* BeO (beryllium oxide) (space group I4/m), biaxial ε∥ = +4.5%, (001) plane: r²SCAN volume per atom 8.6 Å³/atom; vs measured: unstrained BeO (P63mc): volume 6.90 Å³/atom (diffraction)
* MoPd3 (space group Pmm2): PET-OMAD-S (machine-learned potential) ΔEf -0.04 eV/atom
* HfWS2Te2 (space group P-6m2): rev-vdW-DF2 ΔEf -0.84 eV/atom
* HfZrCo2Zn (space group Imm2), uniaxially strained by +2.25% along [010], zero transverse strain: HSE near-Fermi-level density of states (DOS, window half-width ≈ 0.2 eV) 0.537 states/eV per atom, E_strain 6.384 meV/atom, longitudinal stress in uniaxial tension (+) or compression (−) 5.773 GPa
* NbNi2 (space group P6/mmm): r2SCAN+rVV10 volume per atom 12.9 Å³/atom
* Cu4Si (space group I4/m): OFR2 near-Fermi-level density of states (DOS, window half-width ≈ 0.2 eV) 0.256 states/eV per atom
* Ti3Mo2 (space group R-3m): optB88-vdW near-Fermi-level density of states (DOS, window half-width ≈ 0.2 eV) 1.329 states/eV per atom
* Cd3MgSe4 (space group R3m): GGA-PBEsol ΔEf -0.73 eV/atom